| Formula | Symmetry | Theory | Bare plasma frequency ω_pl [eV] | Root mean square (RMS) electron velocity on the Fermi surface [×10⁵ m/s] | λ × ρ_0 [×10⁻¹⁶ Ω m²] | ω_p,min [eV] | Largest principal value of ω_p [eV] | ρ_0λ along the best axis [×10⁻¹⁶ Ω m²] | experiment |
|---|---|---|---|---|---|---|---|---|---|
| PtTe2 | R-3m | r2SCAN+rVV10 | 2.69 | 5.64 | 39.1 | 2.64 | 2.72 | 37.8 | PtTe2 (P-3m1): plasma energy = 3.43 eV (in the basal plane, 10 K, Drude-Lorentz fit to infrared conductivity) |